First-principles data

r2SCAN run on CeCuHf2N4 (space group Cmcm), +0.8% biaxial strain in the (001) plane finished: volume per atom = 12 Å³/atom
PET-MAD-S 1.6+D3(BJ) (machine-learned potential) run on C₂H₅NO₂ (space group P3₁), at 4 GPa finished: volume per atom = 7 Å³/atom [lab value: C2H5NO2 (P32) at ambient pressure: volume = 7.79 Å³/atom (173 K, diffraction)]
BLYP+D3(BJ) run on SnGeBi₄Se₈, isolated sheet (remark: doubtful) finished: electron affinity = 5.4 eV
PBEsol run on Pt₅O₈ (space group F4̄3m) finished: E_f = -0.2 eV per atom